formula	space group	case	lab value	method	remark	result
In4N2PAs	R3m	C substituting for N (site 2 of 2), 1 in 8	-	r2SCAN	-	lattice constant a 3.846 Å; lattice constant c 39.13 Å; mean distance from the doped site to its 4 nearest neighbours 2.237 Å; change in volume per atom 0.158 %
Ba2MnO3	C2/c	-	-	HSE06	not the ground state	lattice constant a 5.955 Å; lattice constant b 11.51 Å; lattice constant c 12.63 Å; β of the conventional cell 93.35 °
CaPS3	P2_1/c	O(S) (site 3 of 3), 1 of 24 replaced	-	HSE06	-	lattice constant a 6.569 Å; lattice constant b 7.298 Å; lattice constant c 11.17 Å; mean distance from the doped site to its nearest neighbour 1.522 Å; change in volume per atom -0.904 %
MnFe3Co3	Fmm2	-	-	PBEsol	-	lattice constant a 2.759 Å; lattice constant b 3.971 Å; lattice constant c 27.69 Å
Zr3Nb4N7	Cm	-	-	r2SCAN	-	lattice constant a 10.53 Å; lattice constant b 3.166 Å; lattice constant c 9.589 Å
YRh2NiSi2	Imma	Au(Ni), 1 of 6 replaced	-	r2SCAN	-	lattice constant a 7.148 Å; lattice constant b 9.197 Å; lattice constant c 5.571 Å; mean distance from the doped site to its 4 nearest neighbours 2.486 Å; change in volume per atom 1.856 %
MnAuAg	I4mm	-	-	r2SCAN	-	lattice constant a 3.376 Å; lattice constant c 8.801 Å; density 11.91 g/cm³; mean distance to the nearest neighbour 2.769 Å; shortest distance between two atoms 2.750 Å
Ni3Sb	Pm-3m	-	-	r2SCAN	-	lattice constant a 3.693 Å; density 9.823 g/cm³; mean distance to the nearest neighbour 2.611 Å; shortest distance between two atoms 2.611 Å
HfTaS2Se2	-	Sb(Hf) in a sheet, 1 of 6 replaced	-	r2SCAN	-	lattice constant a 3.587 Å; lattice constant b 6.293 Å; height between the outermost atoms 3.170 Å; mean distance from the doped site to its 6 nearest neighbours 2.696 Å; change in area per atom 2.318 %
Ti2TaMoS8	Imm2	-	-	r²SCAN+D3(BJ)	-	lattice constant a 3.289 Å; lattice constant b 24.25 Å; lattice constant c 5.702 Å
In6Ga2PtO8	Fm-3m	Cd(In), 1 of 12 replaced	-	r2SCAN	-	lattice constant a 10.04 Å; mean distance from the doped site to its 5 nearest neighbours 2.377 Å; change in volume per atom 0.318 %
Sc2Pt3CuSi4	P-4m2	Ag substituting for Pt (12-fold site), 1 in 12	-	r2SCAN	-	lattice constant a 3.897 Å; lattice constant c 10.50 Å; mean distance from the doped site to its 12 nearest neighbours 2.787 Å; change in volume per atom 0.440 %
Zr2Sb	I4/mmm	-	-	r2SCAN	-	lattice constant a 4.127 Å; lattice constant c 15.98 Å
V6IrNi	Pm-3	Cu(Ir), 1 of 4 replaced	-	r2SCAN	-	lattice constant a 4.691 Å; mean distance from the doped site to its 12 nearest neighbours 2.619 Å; change in volume per atom -0.609 %
AlB3P3As	Pm	-	-	r2SCAN	-	lattice constant a 5.680 Å; lattice constant b 3.384 Å; lattice constant c 5.961 Å
CdSr4O5	C2/m	-	-	r2SCAN	-	lattice constant a 11.87 Å; lattice constant b 3.599 Å; lattice constant c 8.776 Å; density 5.506 g/cm³; mean distance to the nearest neighbour 2.501 Å; β of the conventional cell 119.1 °
chalcopyrite silver indium disulfide	I-42d	Au(In), 1 of 8 replaced	-	r2SCAN	-	lattice constant a 5.832 Å; lattice constant c 11.42 Å; change in volume per atom -1.246 %
rutile MoO2	P42/mnm	-	a = 4.847, c = 2.814 Å (diffraction); MoO2 (P21/c): density 6470 kg/m³ (298 K)	r2SCAN	-	lattice constant a 4.635 Å; lattice constant c 3.189 Å; density 6.205 g/cm³; mean distance to the nearest neighbour 1.998 Å; shortest distance between two atoms 1.998 Å
Hf2Ir2CoNiAl2	P-4m2	-	-	PBEsol	-	lattice constant a 4.352 Å; lattice constant c 6.174 Å
ordered CoGe0.5Si0.5	R3	Sb(Ge) (site 2 of 2), 1 of 8 replaced	-	r2SCAN	-	lattice constant a 6.354 Å; lattice constant c 15.74 Å; mean distance from the doped site to its 13 nearest neighbours 2.666 Å; change in volume per atom 1.981 %
Pd2AgGa	P4/mmm	-	-	r2SCAN	-	lattice constant a 2.937 Å; lattice constant c 7.048 Å; density 10.66 g/cm³; mean distance to the nearest neighbour 2.657 Å; shortest distance between two atoms 2.585 Å
MoAl5	P6322	In substituting for Al (site 2 of 3), 1 in 30	-	r2SCAN	-	lattice constant a 4.899 Å; lattice constant c 8.856 Å; mean distance from the doped site to its 12 nearest neighbours 2.836 Å; change in volume per atom 1.351 %
TaMoCo5Al	Amm2	-	-	r2SCAN	-	lattice constant a 4.133 Å; lattice constant b 5.289 Å; lattice constant c 8.733 Å
MgSnPAs	I2_12_12_1	-	-	r2SCAN	-	lattice constant a 5.955 Å; lattice constant b 6.027 Å; lattice constant c 11.72 Å
Ta2PdS6	C2/m	Cl(S) (site 2 of 3), 1 of 18 replaced	-	r²SCAN+D3(BJ)	-	lattice constant a 11.91 Å; lattice constant b 3.276 Å; lattice constant c 10.00 Å; mean distance from the doped site to its 3 nearest neighbours 2.529 Å; change in volume per atom 0.566 %
Hf3Co4Ge2Si2	Immm	-	-	r2SCAN	-	lattice constant a 3.742 Å; lattice constant b 6.481 Å; lattice constant c 12.71 Å
Sr2MoO5	C2/m	Y substituting for Sr (6-fold site), 1 in 8	-	HSE06	-	lattice constant a 12.46 Å; lattice constant b 6.220 Å; lattice constant c 7.103 Å; mean distance from the doped site to its 6 nearest neighbours 2.355 Å; change in volume per atom -3.261 %
HfSn4Se10	C2/m	As(Se) (site 4 of 5), 1 of 20 replaced	-	r²SCAN+D3(BJ)	-	lattice constant a 13.73 Å; lattice constant b 3.816 Å; lattice constant c 14.80 Å; mean distance from the doped site to its 3 nearest neighbours 2.699 Å; change in volume per atom -1.629 %
LiMgInO3	Imm2	-	-	HSE06	-	lattice constant a 3.098 Å; lattice constant b 4.255 Å; lattice constant c 9.298 Å; density 5.258 g/cm³; mean distance to the nearest neighbour 2.123 Å; shortest distance between two atoms 2.108 Å
IrBi3O7	Cmcm	Se substituting for Bi (4-fold site), 1 in 12	-	PBEsol	doubtful: the cell's symmetry or starting geometry may have kept it from a lower structure	lattice constant a 7.721 Å; lattice constant b 10.56 Å; lattice constant c 7.415 Å; mean distance from the doped site to its 4 nearest neighbours 2.070 Å; change in volume per atom -1.130 %
Ti3GaC	Cmmm	-	-	r2SCAN	-	lattice constant a 5.798 Å; lattice constant b 12.08 Å; lattice constant c 4.098 Å
Ga4Al8P11Se	Cm	-	-	r2SCAN	-	lattice constant a 13.43 Å; lattice constant b 7.782 Å; lattice constant c 11.62 Å